Calculations on WPtNi6 [P4/mmm] with DFT (PBEsol) yield a volume per atom of 11.6 Å3/atom. With r2SCAN+rVV10, we obtain for Ge$_2$SbTe$_2$Se [Pm, monoclinic] a density of states within about 0.4 eV of the Fermi energy of 0.218 states/eV per atom. With DFT (r2SCAN), we obtain for Zn$_2$Au$_2$Ba$_3$P$_4$ [P$\bar{3}$m1, trigonal] (at a pressure of 2 GPa) a (V − V$_0$)/V$_0$ of -2.871 %. Calculations on BeSiN$_2$ (beryllium silicon nitride) [Pmn2$_1$, orthorhombic] with PET-MAD-S 1.6 (machine-learned potential) yield a volume per atom of 8.5 Å3/atom. In the lab, BeSiN2 (Pna21) shows a volume of 8.36 Å³/atom (diffraction).